Simulation summary

rocksalt LaS (#225) by rVV10 => formation energy -2.2 eV per atom; vs measured: formation enthalpy -472 kJ/mol (298 K, solution calorimetry)
cubic Ag3PO4 by SCAN => theoretical least direct gap 0.65 eV
zincblende BP (#216) by B3LYP => highest phonon at Γ with LO-TO splitting 822 cm⁻¹, LO phonon at Γ 822 cm⁻¹; vs measured: zone-centre LO phonon 25 THz
zircon-type ScPO4 (#141) by hybrid DFT (HSE06) => formation energy -3.1 eV per atom
CsCl-type ErAu by r²SCAN+D3 => volume 22 Å³ per atom; vs measured: volume 22.08 Å³/atom (diffraction)
Tl2Hg3Se4 (#15), cell and ions relaxed in r2SCAN+rVV10 by DD-RSH-CAM with spin-orbit coupling => theoretical least direct gap 2.00 eV; vs measured: optical gap 1.57 eV (at an unstated temperature)
NaCl by DFT (r2SCAN) => static dielectric constant 5; vs measured: static permittivity 5.9
Ti2Ag (#139) by MS2 => volume 17 Å³ per atom